First-principles data

| Formula | Space group | Case | Functional | Remark | Result | expt. |
|---|---|---|---|---|---|---|
| BiEuLi | P6_3/mmc | - | r2SCAN meta-GGA | - | mean atomic volume 27.6 Å³/atom | - |
| AgSc2 | I4/mmm | - | MS1 | - | electronic DOS in a window of about ±0.2 eV centered on the Fermi energy 1.671 states/eV per atom; average v_F 2.315 10⁵ m/s | - |
| MgAgInTe3 | Cm | on the lattice of MgAgGaTe3 | evGW0@PBEsol | - | theoretical VBM–CBM gap 1.40 eV | - |
| C14H8Fe2N6O4S4 | P-1 | at 8 GPa | HSE06+D3 | - | unit-cell parameter a 7.206 Å; lattice constant b 7.882 Å; unit-cell parameter c 7.858 Å; crystallographic density D_x 2.499 g cm⁻³; mean distance to the closest neighbouring atom 1.253 Å; minimum first-shell distance around Fe 1.730 Å | C14H8Fe2N6O4S4 (P-1): a = 7.395, b = 8.274, c = 9.153 Å (single crystal, 273 K, single-crystal X-ray diffraction, on the paper's own axes) |
| Pd5YCdAsP | P4mm | - | MACE-MPA-0 (machine-learned potential) | - | formation energy -0.70 eV atom⁻¹ | - |
| AlSbSe2Te | P3m1 | - | rev-vdW-DF2 | - | electronic DOS in a window of about ±0.2 eV centered on the Fermi energy 0.048 states/eV per atom; Voigt–Reuss–Hill shear modulus 18.44 GPa; modulus of elasticity (Hill average) 47.38 GPa; elastic tensor component C11 81.14 GPa; elastic tensor component C12 29.65 GPa; elastic tensor component C13 16.61 GPa | - |
| AlZn5Ag2 | Pbam | +2% biaxial strain in the (010) plane | r2SCAN meta-GGA | - | electronic DOS in a window of about ±0.4 eV centered on the Fermi energy 0.281 states/eV per atom; average in-plane stress (tensile positive) 2.383 GPa | - |
| TlSrO6I | P312 | - | r²SCAN-L | - | mean atomic volume 15.4 Å³/atom | - |
| PbCu4SiS4Se2 | Cm | -3.6% biaxial strain in the (001) plane | SevenNet-0 (machine-learned potential) | - | mean atomic volume 20.0 Å³/atom | - |
| PdIrBa2O6 | Fm-3m | - | r2SCAN meta-GGA | doubtful: the cells may be in different spin or electronic states, so their differences needn't come from the stated change | electronic DOS in a window of about ±0.2 eV centered on the Fermi energy 1.304 states/eV per atom | - |
| Rb2AsSnH | P2_1/m | - | DFT (PBEsol) | - | formation energy -0.32 eV atom⁻¹ | - |
| TaMo2B2 | P4/mbm | +2.4% biaxial strain in the (001) plane | WC | - | electronic DOS in a window of about ±0.2 eV centered on the Fermi energy 0.571 states/eV per atom | - |
| WTe3 | Cmcm | - | rVV10 | - | electronic DOS in a window of about ±0.2 eV centered on the Fermi energy 0.445 states/eV per atom; Voigt–Reuss–Hill shear modulus 25.00 GPa; modulus of elasticity (Hill average) 63.15 GPa; Poisson's ratio (Voigt–Reuss–Hill average) 0.263 | - |
| Al3Au2PtZr2Hf | Amm2 | -4.5% biaxial strain in the (001) plane | optB88-vdW | - | electronic DOS in a window of about ±0.2 eV centered on the Fermi energy 0.382 states/eV per atom; ΔE vs. the undeformed cell 57.87 meV per atom; average in-plane stress (tensile positive) -11.65 GPa | - |
| InPF6 | R-3 | - | mBEEF | - | directional harmonic mean hole mass ⟨1/m_h*⟩⁻¹ 3.877 mₑ | - |
| PtZrSi3 | P2/m | - | r²SCAN+rVV10 | - | electronic DOS in a window of about ±0.2 eV centered on the Fermi energy 0.241 states/eV per atom | - |